Computed values

Compound, Symmetry, Case, Method, Remark, Result, measured
MoSe₄Ta, Cm, -, optB88-vdW, -, electronic density of states near the Fermi level (within about 0.2 eV) 0.537 states/eV per atom, -
Co₂GaSn, P4/mmm, -, PBE, -, cell length a 3.034 Å; c 6.040 Å; mass per unit volume 9.150 g/cm^3; nearest-neighbor distance averaged over all atoms 2.593 Å; shortest Sn nearest-neighbour distance 2.689 Å; longest Sn–X distance (X = first-shell neighbor) 3.034 Å, -
Au₃Co₃Sn₂, Amm2, "under uniaxial strain of -3% in the [100] direction, other dimensions fixed", PBEsol, -, nearest-neighbor distance averaged over all atoms 2.558 Å; shortest Sn nearest-neighbour distance 2.592 Å; longest Sn–X distance (X = first-shell neighbor) 2.865 Å, -
Zr2HfTiO8, P1, "+1% biaxial strain in the (100) plane, other dimensions held", PBE, -, calculated energy band gap 2.98 eV, -
MgZn4S3Se2, R3m, -, PBEsol, -, effective mass of electrons 0.15 m_e, -
lutetium orthotantalate, P-4m2, pressure: 3 GPa, PBE0@PBE, -, calculated energy band gap 5.21 eV, -
InFe3O6, R3, "+2% biaxial strain in the (0001) plane, other dimensions held", PBEsol, -, calculated energy band gap 0.51 eV, -
CPTiW, P-6m2, -, PBE, -, calculated energy band gap 0.00 eV, -
Co₃Li₄O₈Te, R-3m, -, PBE+U, -, total magnetic moment per atom 0.56 μ_B/atom, -
zinc-blende gallium(III) nitride, -, -, PBE, -, mean atomic volume 11.8 Å³ per atom, GaN (P63mc): volume = 11.52 Å³/atom (diffraction)
BiSb5Te9, Cm, +2.4% biaxial strain in the (001) plane, SevenNet-l3i5+D3(BJ) (machine-learned potential), -, E_strain 5.230 meV per atom; half-trace of the in-plane stress tensor (compression negative) 1.070 GPa, -
TiSi, Cmmm, started as Cmmm, PBEsol, doubtful: it includes the strain energy of another functional's geometry, energy relative to the Pnma phase 233.4 meV per atom, -
cadmoselite (cadmium(II) selenide), -, under biaxial strain of -2.4% in the (0001) plane, r2SCAN, without LO-TO splitting, ω_max(Γ) 190 1/cm, -
AlCu₃, Pmm2, -, RPBE, doubtful, avg. Fermi velocity vF 9.240 10⁵ m/s, -
AlNb, C2/m, -, PBEsol, -, mean atomic volume 16.6 Å³ per atom, -
ordered CdS₀.₅Se₀.₅, P3m1, -, r2SCAN, -, mean atomic volume 27.2 Å³ per atom, -
As₂In₅N₃, I-4m2, -, PET-OMat-S (machine-learned potential), without LO-TO splitting, ω_max(Γ) 440 1/cm, -
Li8HfO6, R-3, "+2% biaxial strain in the (0001) plane, other dimensions held", PBE, -, hole effective mass (harmonic mean over directions) 1.248 m_e; E_strain 4.435 meV per atom; half-trace of the in-plane stress tensor (compression negative) 4.338 GPa, -
Fe₃GaO₆, R3, -, r2SCAN+rVV10, -, total magnetic moment per atom 0.50 μ_B/atom, -
Pt7NiGe3Si5, Pm, -2.4% biaxial strain in the (001) plane, r2SCAN, -, electronic density of states near the Fermi level (within about 0.4 eV) 0.279 states/eV per atom, -
GeSi2N4, Cc, -, MACE-MPA-0 (machine-learned potential), -, mean atomic volume 10.4 Å³ per atom, -
cubic perovskite GeI₃Tl, -, -, PBEsol, -, polycrystalline shear modulus in the Voigt-Reuss-Hill approximation 12.28 GPa; VRH Young's modulus 31.33 GPa; stiffness matrix element C11 55.38 GPa; stiffness matrix element C12 7.31 GPa; stiffness matrix element C44 7.55 GPa; Poisson's ratio from the Hill-averaged bulk and shear moduli 0.276, -
löllingite-type ruthenium diarsenide, -, +1% uniaxial strain parallel to [010], WC, without LO-TO splitting, ω_max(Γ) 296 1/cm, -
Sc2InGaSe6, R3, -2% biaxial strain in the (0001) plane, PBEsol, doubtful: the gap is so narrow that the bands may be inverted, hole effective mass (harmonic mean over directions) 0.429 m_e, -
BGaP₂, P-3m1, -, LDA, -, electronic density of states near the Fermi level (within about 0.2 eV) 0.312 states/eV per atom, -
NbRu₆Ta₅, C2/m, pressure: 2 GPa, r2SCAN, -, electronic density of states near the Fermi level (within about 0.4 eV) 0.766 states/eV per atom, -
CuIn, R-3m, -, LDA, -, electronic density of states near the Fermi level (within about 0.2 eV) 0.399 states/eV per atom; avg. Fermi velocity vF 11.10 10⁵ m/s, -
titanium orthosilicate, C2, under biaxial strain of +1% in the (001) plane, PBEsol, -, longest Ti–X distance (X = first-shell neighbor) 1.807 Å; perpendicular strain ε⊥ along the (001) normal -1.097 %, -
γ'-molybdenum monocarbide, P6₃/mmc, -, r2SCAN, -, E_f -0.10 eV/atom, MoC (phase not stated): formation enthalpy = -2 kcal/mol (298 K)
ordered Sn₀.₂₅Si₀.₂₅Ge₀.₅, R3m, under biaxial strain of +2.4% in the (0001) plane, PBE, -, electronic density of states near the Fermi level (within about 0.2 eV) 0.067 states/eV per atom; E_strain 11.05 meV per atom; half-trace of the in-plane stress tensor (compression negative) 2.843 GPa, -
Cu3PSb, P3m1, at 2 GPa, MACE-MPA-0 (machine-learned potential), -, mean atomic volume 16.3 Å³ per atom, -
HfTiO4, Pmmm, -2% biaxial strain in the (001) plane, PBEsol, -, mean atomic volume 11.1 Å³ per atom, -